Task: estimate the PBE0@PBE result for trigonal ordered GaSe0.25S0.75 (space group P3m1) (-0.8% biaxial strain in the (0001) plane).
Answer: theoretical smallest direct gap 3.165 eV

Q: What does RPBE give for hexagonal Ba2CsI2P (space group P-6m2)?
A: The theoretical smallest direct gap is 1.567 eV.

Task: estimate the PW91 result for monoclinic ordered In0.5Ga0.5AlSe3 (space group Pm) (+3% shear strain between [001] and [010]).
Answer: theoretical smallest direct gap 0.874 eV

Task: estimate the DFT-PBEsol result for Y2CoAgBi2 (space group R3m) (-1% biaxial strain in the (0001) plane) (remark: doubtful: the gap is so narrow that the bands may be crossed or inverted).
Answer: theoretical smallest direct gap 0.087 eV

Q: What does DFT-PBE give for ZrPtGe (space group F-43m)?
A: The theoretical smallest direct gap is 1.747 eV.

Task: estimate the GW (G₀W₀@PBE) result for orthorhombic B2Fe (space group Pnma) (+1% biaxial strain in the (010) plane).
Answer: theoretical smallest direct gap 0.703 eV

In experiments on O3SrTi (Pm-3m), the smallest direct gap is 3.85 eV (spectroscopic ellipsometry at room temperature).
Task: estimate the RPBE result for orthorhombic O3SrTi (space group Amm2).
Answer: theoretical smallest direct gap 2.731 eV

When unstrained SiO2 (P42/mnm) is measured, the optical gap is 8.75 eV (single crystal, 290 K, optical absorption threshold).
Task: estimate the HSE06@PBE result for SiO2 (space group P6322) (-1.5% biaxial strain in the (11-20) plane) (remark: doubtful: the cell may not be fully relaxed).
Answer: theoretical smallest direct gap 7.323 eV

Task: estimate the LAK result for rhombohedral C2GaV (space group R3m).
Answer: theoretical smallest direct gap 1.670 eV

Q: What does DFT-HSE06 give for tetragonal Al3As2P (space group I-4m2) (on the lattice of Ga3PAs2)?
A: The theoretical smallest direct gap is 2.558 eV.

When Ga0.5Al1.5O3 (alloy, R-3c) is measured, the band gap is 7.88 eV (film, XPS energy-loss onset).
Task: estimate the DFT-HSE06 result for rhombohedral ordered Ga0.5Al1.5O3 (space group R3) (+2.25% shear strain between [1-100] and [11-20]).
Answer: theoretical smallest direct gap 6.401 eV

Experimentally, unstrained O4TaY (C2/c) has an optical gap of 5.0 eV (single crystal, absorption edge from Tauc plots of polarized transmittance).
Task: estimate the DFT-PBEsol result for M'-type O4TaY (+6.75% shear strain between [010] and [100]).
Answer: theoretical smallest direct gap 4.296 eV